Crystal  Symmetry  System  Functional  Remark  Result  measured
SnCdSe2  P-4m2  -  CAM-B3LYP  -  theoretical Eg 3.1 eV  -
YCo2NiB  P4/mmm  -  r2SCAN+rVV10  -  electronic DOS in a window of about ±0.2 eV centered on the Fermi energy 0.151 states/eV per atom  -
Lu2InSn3O6  C2/m  -  r²SCAN  -  formation enthalpy -2.2 eV atom⁻¹  -
BaPtBiO6  P312  -1% uniaxial strain along [11-20]  HSE06  -  theoretical Eg 0.0 eV  -
V₄Se₃S₅  #8  -  rVV10  -  B0 40 GPa  -
Li₂CdF₆  #225  -  rSCAN  doubtful: it includes the strain energy of another functional's geometry  formation enthalpy -1.8 eV atom⁻¹  -
Mg₃Zn₃S₄Te₂  #156  -  rev-vdW-DF2  -  formation enthalpy -0.9 eV atom⁻¹  -
Cu₂ZnIn₂S₅  #8  -  SOGGA11-X  -  theoretical Eg 3.2 eV  -
cesium zirconium chloride  #164  +1.5% uniaxial strain along [1-100], other dimensions held  MS1  -  E(ε) − E(0) 0.290 meV atom⁻¹; uniaxial stress (tension positive) 0.353 GPa  -
RuPb4P4  P1  -  rSCAN  doubtful: it includes the strain energy of another functional's geometry  formation enthalpy 0.0 eV atom⁻¹  -
InAl₆P₇  #160  -  HSE06  -  theoretical Eg 1.7 eV  -
Cu2ZnGeTe4  I-42m  -1.5% uniaxial strain along [110]  HSE06  -  volume 27 Å^3/atom  -
laitakarite (Bi₄Se₃)  -  -4.5% uniaxial strain along [1-100]  rVV10  -  E(ε) − E(0) 7.998 meV atom⁻¹; uniaxial stress (tension positive) -1.863 GPa  -
MgSe₂  #58  on the lattice of MgTe2  HISS+SOC  -  softest optical mode frequency at q = 0 (negative if unstable) -37.11 cm⁻¹  -
Y2MoO6  I-42m  -  vdW-DF-cx  -  hole effective mass mh* harmonically averaged over directions 2.551 m_0  -
NbSbP₂O₁₀  #99  -  r²SCAN  -  static dielectric constant 11  -
ZrHfAg  #129  -  PBEsol  without LO-TO splitting  highest Γ-point phonon frequency 177 cm⁻¹  -
Na₂Mg₂SbP  #129  2 + 2 superlattice  r²SCAN  -  formation enthalpy -0.7 eV atom⁻¹  -
BaHfP2O8  P-3m1  -1.5% biaxial strain in the (0001) plane  PBEsol  -  softest optical mode frequency at q = 0 (negative if unstable) -103.6 cm⁻¹; ε∞ (isotropic average) 3.080; static refractive index n(0) averaged over directions 1.755; refractive index difference ne − no 0.017  -
BaPd₂P₂  #139  -  r²SCAN  -  crystallographic density Dx 6.502 g/cm^3; nearest-neighbor distance averaged over all atoms 2.625 angstrom; length of lattice vector a 4.217 angstrom; average Pd-site bond length (4 nearest neighbors) 2.413 angstrom  -
Be2HgZnSe4  Cm  +3.6% shear strain between [100] and [010]  HISS  -  theoretical direct gap Eg,dir 2.446 eV  -
CsBe₄As₃  #123  -  LDA  -  theoretical Eg 0.5 eV  -
MoW₂N₆  #21  -  PBEsol  without LO-TO splitting  highest Γ-point phonon frequency 1171 cm⁻¹  -
TiMoGeC₃  #156  +1.6% biaxial strain in the (0001) plane  PBEsol  -  volume 13 Å^3/atom  -
B1 sodium bromide  -  at 1.5 GPa  GW (G0W0 from PBEsol)  -  theoretical direct gap Eg,dir 6.869 eV  NaBr (Fm-3m) at ambient pressure: band gap = 7.1 eV
Cu₂GaAlSe₂S₂  #1  -  WC  -  me* 0.14 m_0  -
V2Pd  Fmmm  -  PBEsol  -  structural energy difference relative to the P4/nmm form 28.97 meV atom⁻¹; Poisson's ratio (Hill) 0.368; polycrystalline longitudinal elastic wave velocity vl 5.869 km s⁻¹; polycrystalline transverse sound velocity 2.683 km s⁻¹; Debye temperature (elastic) 378.2 K  -
MgFeNi₂C  #123  -1.5% uniaxial strain along [100], other dimensions held  r²SCAN  doubtful  softest optical mode frequency at q = 0 (negative if unstable) 126.5 cm⁻¹  -
Ca3NbO4  P2/c  -  WC  doubtful: it includes the strain energy of another functional's geometry  formation enthalpy -2.8 eV atom⁻¹  -
SrPb2SiCl2  Immm  -  rVV10  -  theoretical Eg 0.0 eV  -
erbium oxysulfide  #164  -  WC  -  magnetic moment per atom 1.2 Bohr magnetons per atom  -
NaAlZrO₄  #82  -  HSEsol  -  theoretical Eg 5.8 eV  -